DFT results

* Ge3Si in P-4m2, tetragonal, ε_[001] = +1%, uniaxial: PBEsol volume per atom 22 Å³/atom
* double perovskite Ba2LuRuO6: PBEsol (remark: not the ground state) volume per atom 14 Å³/atom [measured: volume 14.15 Å³/atom (diffraction)]
* Ba2CaWO6 (barium calcium tungsten oxide) in I4/m, tetragonal: PET-MAD-S 1.6 (machine-learned potential) volume per atom 15 Å³/atom [measured: volume 14.76 Å³/atom (diffraction)]
* beta-tungsten monoboride, ε_[001] = -0.75%, uniaxial: MACE-MPA-0 (machine-learned potential) volume per atom 10 Å³/atom [measured: unstrained WB (I41/amd): volume 10.27 Å³/atom (diffraction)]
* SnZnO2 in P-6m2: MACE-MPA-0 (machine-learned potential) volume per atom 15 Å³/atom
* ZrGeSi2O8 in P3m1: PBE volume per atom 21 Å³/atom
* ZrTiSn2Se8 in P2/m, monoclinic: LDA volume per atom 23 Å³/atom
* CsCl-type TaMo: PET-OMat-S (machine-learned potential) volume per atom 17 Å³/atom
* Co2GeSi in P21, monoclinic, biaxial ε∥ = -1%, (001) plane: PBEsol volume per atom 11 Å³/atom
* Hg2SeTe in P3m1, trigonal, ε_[11-20] = +1%, uniaxial: Stillinger-Weber (force field) volume per atom 31 Å³/atom
* cinnabar HgTe in P3121: PBE volume per atom 34 Å³/atom [measured: HgTe (F-43m): volume 33.85 Å³/atom (diffraction)]
* RbPbBr2I in P4/mmm: PBE+D3(BJ) volume per atom 44 Å³/atom
* GeS (germanium(II) sulfide) in R3m, rhombohedral: r²SCAN (remark: doubtful: it relaxed to a cell whose proportions differ from the given one's by over 8%) volume per atom 21 Å³/atom [measured: GeS (Pnma): volume 20.48 Å³/atom (diffraction)]
* PdTaNbSe6 in Cm, monoclinic: r²SCAN+rVV10 volume per atom 22 Å³/atom
* CuCo7 in P4/mmm, tetragonal: EAM (force field) volume per atom 11 Å³/atom
* wurtzite GaN in P63mc: PBE volume per atom 12 Å³/atom [measured: volume 11.52 Å³/atom (diffraction)]
* BaCaZr2O6 in P4/mmm, tetragonal, P = 8 GPa: rigid-ion Morse (force field) volume per atom 14 Å³/atom
* TiPtSe4 in P2/m, at 8 GPa: r²SCAN+D3(BJ) volume per atom 19 Å³/atom
* antiperovskite lithium oxide bromide: SevenNet-0 (machine-learned potential) volume per atom 13 Å³/atom [measured: volume 13.35 Å³/atom (diffraction)]
* cubic PbHfO3 in Pm-3m: LDA volume per atom 14 Å³/atom [measured: PbHfO3 (Pbam): volume 13.97 Å³/atom (diffraction)]
* Ag3Ti5 in Amm2, orthorhombic: PBEsol volume per atom 16 Å³/atom
* Mg3Cd2Zn3O8 in P3m1, trigonal, ε_[1-100] = +1.5%, uniaxial: PBE volume per atom 13 Å³/atom
* Hg3Zn3S5Se in P3m1, trigonal: Stillinger-Weber (force field) volume per atom 23 Å³/atom
* KScSTe in R3m, +1.5% uniaxial strain along [11-20]: MACE-MPA-0+D3(BJ) (machine-learned potential) volume per atom 27 Å³/atom